First-principles data

LiO [P-62m, no. 189], at a pressure of 9 GPa by PET-OMat-S (machine-learned potential) → cell volume per atom 8 Å³/atom [measured: LiO (P63/mmc) at ambient pressure: volume = 8.47 Å³/atom (diffraction)]
Sc2Si2Se7 [C2/m] by MACE-MPA-0 (machine-learned potential) → cell volume per atom 27 Å³/atom
face-centered cubic Pd, under biaxial strain of -1.5% in the (111) plane by MEAM (force field) → cell volume per atom 14 Å³/atom [measured: unstrained Pd (Fm-3m): volume = 14.75 Å³/atom (diffraction)]
Ti₂Nb [Cmcm, no. 63] by OFR2 → cell volume per atom 17 Å³/atom
TaMnRh₂ [P4/mmm, no. 123] by r²SCAN (remark: doubtful: it relaxed to a cell whose proportions differ from the given one's by over 8%) → cell volume per atom 15 Å³/atom
ZrHf₂B₆ [P6/mmm, no. 191] by GGA-PBEsol → cell volume per atom 10 Å³/atom
K2NiF4-type Rb₂MgF₄ [I4/mmm, no. 139] by PET-MAD-S 1.6 (machine-learned potential) → cell volume per atom 16 Å³/atom
Sc₂AgP₂O [C2/m, no. 12] by r2SCAN+D3(BJ)-ATM → cell volume per atom 16 Å³/atom